Crystal	Symmetry	System	experiment	Theory	Result
PdSe2	Pa-3	+3% biaxial strain in the (001) plane	-	rVV10	density of states within about 0.4 eV of the Fermi energy 0.564 states/eV per atom; energy difference ΔE with respect to the unstrained lattice 7.796 meV per atom; mean in-plane stress σ_∥ (positive = tensile) 2.258 GPa
cubic caesium tin bromide	Pm-3m, cubic	-	-	r2SCAN	hole eff. mass (directional harmonic avg.) 0.064 m_0
C14 ScFe2	-	-	net moment 0.773 μB/atom (at 4 K, from magnetisation isotherms, on a powder)	LDA	magnetization M 0.67 Bohr magnetons per atom
CaCuP	P6_3/mmc, hexagonal	-1% isotropic strain within the (0001) plane	-	vdW-DF-cx	density of states within about 0.2 eV of the Fermi energy 0.166 states/eV per atom
ordered Zr0.5Hf0.5MoSi2	Pmm2, orthorhombic	-	-	r2SCAN	density of states within about 0.2 eV of the Fermi energy 0.531 states/eV per atom
Pd3Fe	I4/mmm, tetragonal	-	Pd3Fe (Pm-3m): band gap 0 eV (a metal, no gap)	rSCAN	calculated E_gap 0.00 eV
sodium hexachlorotitanate(IV)	Fm-3m, cubic	-	-	PBE	lowest Γ-point phonon frequency excluding acoustic modes (imaginary reported as negative) -81.84 cm-1; relative permittivity ε_r (electronic contribution, averaged over directions) 3.510; isotropically averaged refractive index n(λ → ∞) 1.873; extraordinary minus ordinary refractive index 0.000
CrN	P-6m2	on the lattice of WN	-	PBE	calculated E_gap 0.00 eV
ordered SnS0.5SeTe0.5	P3m1, trigonal	-	-	rVV10	formation energy -0.15 eV atom⁻¹
LaRuSi	P4/nmm	-1.5% biaxial strain in the (001) plane	-	PBEsol	perpendicular strain ε_⊥ along the (001) normal 1.278 %
aluminium arsenide	-	-	Knoop hardness 505 kgf/mm² (zincblende, 300 K), longitudinal speed of sound 5.7 km/s (approximate, derived from GaAs/AlAs superlattice line frequencies with elastic model, along growth axis, Raman folded acoustic phonons), Debye temperature 417 K (cubic, 300 K)	MACE-MPA-0+D3(BJ) (machine-learned potential)	Vickers hardness H_V from an empirical formula 5.324 GPa; aggregate compressional wave velocity V_P 6.099 km s⁻¹; aggregate shear-wave velocity V_S 3.080 km s⁻¹; θ_D from the mean sound velocity 362.7 K
BIBO (BIBO)	-	-	band gap 4.55 eV (single crystal)	HSE06	calculated E_gap 5.26 eV
dibismuth tritelluride	-	ultrathin sheet, uniaxial Δa/a_0 = +3% at fixed transverse dimensions, with a the shortest lattice vector	-	RPBE+D3	IP 5.35 eV
In3AsSb2	P3m1, trigonal	+0.5% isotropic strain within the (0001) plane	-	PBEsol	perpendicular strain ε_⊥ along the (0001) normal -0.311 %
CO2	P43212	-	-	PBE	lowest Γ-point phonon frequency excluding acoustic modes (imaginary reported as negative) 155.8 cm-1; relative permittivity ε_r (electronic contribution, averaged over directions) 3.282
TaNbRu5Pt	Pmm2, orthorhombic	-1% isotropic strain within the (001) plane	-	PBEsol	calculated E_gap 0.00 eV
WReS2Te2	P3m1, trigonal	-	-	rev-vdW-DF2	density of states within about 0.2 eV of the Fermi energy 0.490 states/eV per atom
Ti3Mo3Co7	R3m	-1.5% biaxial strain in the (11-20) plane	-	PBEsol	density of states within about 0.4 eV of the Fermi energy 1.316 states/eV per atom; energy difference ΔE with respect to the unstrained lattice 8.228 meV per atom; mean in-plane stress σ_∥ (positive = tensile) -7.365 GPa
Pt3PdGe4	Pm, monoclinic	uniaxial ε_[010] = +2%, ε_⊥ = 0	-	r2SCAN	density of states within about 0.2 eV of the Fermi energy 0.256 states/eV per atom; energy difference ΔE with respect to the unstrained lattice 3.979 meV per atom; axial stress under uniaxial loading (tensile positive) 4.057 GPa
Ta3NbSe16I2	F222	+2% uniaxial strain along [001], other dimensions held	-	PBEsol	⟨d_NN⟩ 2.524 Å; minimum first-shell coordination distance d_min of Ta 2.581 Å; longest Ta bond length in the first coordination shell 2.705 Å
MnFeCo3Ni3	P-4m2, tetragonal	-1% isotropic strain within the (001) plane	-	SevenNet-0 (machine-learned potential)	energy difference ΔE with respect to the unstrained lattice 0.873 meV per atom; mean in-plane stress σ_∥ (positive = tensile) -1.278 GPa
L12 Fe3Pt	-	-	volume 12.97 Å³/atom (diffraction)	PBEsol	mean atomic volume 12.3 Å³ per atom
Fe2Cr2O7	C2/m, monoclinic	-	-	PBE+U	magnetization M 1.27 Bohr magnetons per atom
LiFeC2O6	R32, rhombohedral	ε_[0001] = +0.75%, uniaxial	-	PBE	mean transverse normal strain -0.064 %